According to r²SCAN+D3(BJ), Pt4Se6TeS in Cm, no. 8 has a volume of 21.1 Å³ per atom.

According to DFT (PBEsol), Ni2In2Bi in P3m1, no. 156 has a volume of 18.9 Å³ per atom.

At the r2SCAN meta-GGA level, FeCo4Ni in P3m1, no. 156 shows a volume of 10.9 Å³ per atom.

At the DFT (PBEsol) level, MgTbNi in Cmcm shows a volume of 20.3 Å³ per atom.

At the rev-vdW-DF2 level, Ge2ZnO2Cl2 in P-1, no. 2 shows a volume of 17.6 Å³ per atom.

According to r²SCAN+SOC, Ta5Nb in R-3m, no. 166 has a volume of 18.5 Å³ per atom.

At the r2SCAN meta-GGA level, MnAg2Au6Cu2 in C2/m, no. 12 shows a volume of 16.3 Å³ per atom.

According to r²SCAN+D3(BJ), Ca3RhIn3Ge2 in P-62m has a volume of 22.3 Å³ per atom.

According to r2SCAN meta-GGA, V2IrC in P63/mmc, no. 194 has a volume of 11.4 Å³ per atom.

According to r²SCAN+D3(BJ), Sn2PtS6 in C2/m, no. 12 has a volume of 21.6 Å³ per atom.

According to DFT-LDA, BaCaB4F16 in C2/m, no. 12 has a volume of 10.6 Å³ per atom.

According to HSE06 hybrid DFT, hexagonal YH3O3 has a volume of 8.6 Å³ per atom. Experimentally, it has a volume of 8.59 Å³/atom (diffraction).

At the DFT (PBEsol) level, Cd4ZnS4Se in Imm2, no. 44 shows a volume of 24.1 Å³ per atom.

According to HSE06 hybrid DFT, YPb3 in Pm-3m has a volume of 28.7 Å³ per atom. In the lab, it shows a volume of 28.05 Å³/atom (diffraction).

According to r²SCAN+rVV10, WNi4 in I4/m, no. 87 has a volume of 11.3 Å³ per atom. Experimentally, WNi4 (I4/m) has a volume of 11.67 Å³/atom (diffraction).

According to EAM (force field), TaAu5 in P4/mmm, no. 123 (remark: doubtful: it relaxed to a cell whose proportions differ from the given one's by over 8%) has a volume of 17.3 Å³ per atom.

According to r²SCAN+D3(BJ), CaSc2Zn9 in C2/m has a volume of 16.4 Å³ per atom.

According to HSE06 hybrid DFT, AlBPSb in P3m1, no. 156 has a volume of 19.3 Å³ per atom.

According to DFT (PBEsol), MgPdAu6 in I4/mmm, no. 139 has a volume of 16.6 Å³ per atom.

At the DFT (PBEsol) level, LaUAs2 in P4/mmm, no. 123 shows a volume of 25.5 Å³ per atom.

At the SevenNet-l3i5 (machine-learned potential) level, Mg2ZnO3 in Cmc21, no. 36 shows a volume of 12.3 Å³ per atom.

At the r²SCAN+D3(BJ) level, ScAlCl6 in R3 shows a volume of 23.8 Å³ per atom.

According to r2SCAN meta-GGA, Bi4AlGa3O12 in P2, no. 3 has a volume of 13.8 Å³ per atom.

According to PET-MAD-S 1.6 (machine-learned potential), Au6Ag2Ge in Cmmm, no. 65 has a volume of 18.1 Å³ per atom.

At the MS0 level, Sc4Pd4SnPb in P4/m, no. 83 shows a volume of 19.2 Å³ per atom.

According to DFT (PBEsol), SrPbSi in Pnma, no. 62 has a volume of 27.6 Å³ per atom.

According to HSE06 hybrid DFT, CuZrF6 (copper(II) hexafluorozirconate) in C2/m, no. 12 (remark: doubtful) has a volume of 16.5 Å³ per atom.

At the PBEsol+D3(BJ) level, HgZnSe2 in Pmn21, no. 31 shows a volume of 25.4 Å³ per atom.

According to DFT (PBEsol), wolframite-type GaTaO4 in P2/c has a volume of 10.6 Å³ per atom.

According to EAM (force field), Au3Cu in Pmmm, no. 47 has a volume of 15.4 Å³ per atom. In the lab, Au3Cu (Pm-3m) shows a volume of 15.76 Å³/atom (diffraction).

At the MACE-MPA-0 (machine-learned potential) level, Lu6In2S11O in P1 shows a volume of 23.2 Å³ per atom.

According to r2SCAN meta-GGA, In3PAs2 in I-4m2, no. 119 has a volume of 27.5 Å³ per atom.